crystal; space group; case; functional; remark; result; expt.
AgMnO2; No. 63; +2% biaxial strain parallel to (001); DFT (PBEsol); -; "maximum local spin moment 3.640 μB; strain energy 5.183 meV per atom; avg. in-plane stress (+ = tension) 3.730 GPa"; -
PbFe2SnO6; R3; -2.4% uniaxial strain along [0001], other dimensions held; DFT (PBEsol); -; "maximum local spin moment 3.640 μB; strain energy 4.416 meV per atom; uniaxial stress (+ tensile, − compressive) -4.586 GPa"; -
Fe2Co4CdSi; R-3m; -; DFT (PBE); -; maximum local spin moment 2.856 μB; -
CrGeTe3; -; sheet, +2.4% biaxial strain in its plane; DFT (PBEsol); -; "maximum local spin moment 3.022 μB; strain energy 10.21 meV per atom; average in-plane stress (tensile positive) 1.676 N/m"; -
Ba3NiRuO6; No. 15; -; PBE+U; -; maximum local spin moment 1.750 μB; -
BaCoFeF7; No. 5; -; PBE+U; -; maximum local spin moment 4.410 μB; -
Ni4SiO7; No. 173; -; PBE+U; -; maximum local spin moment 1.780 μB; -
ScFe4P2; No. 136; -; DFT (PBE); -; maximum local spin moment 1.020 μB; -
K2LiMn3F12; No. 12; -; DFT (r2SCAN); -; maximum local spin moment 3.740 μB; -
SrNiPO5; No. 5; -; DFT (r2SCAN); -; maximum local spin moment 1.840 μB; -
Sr2NiWO6; No. 87; -; PBE0; not the ground state; maximum local spin moment 1.738 μB; ordered moment = 1.9 μB (for Ni, give or take 0.2, at 1.5 K, by neutron diffraction, on a powder)
Sr2HfMnO6; No. 123; -; DFT (PBE); not the ground state; maximum local spin moment 2.727 μB; -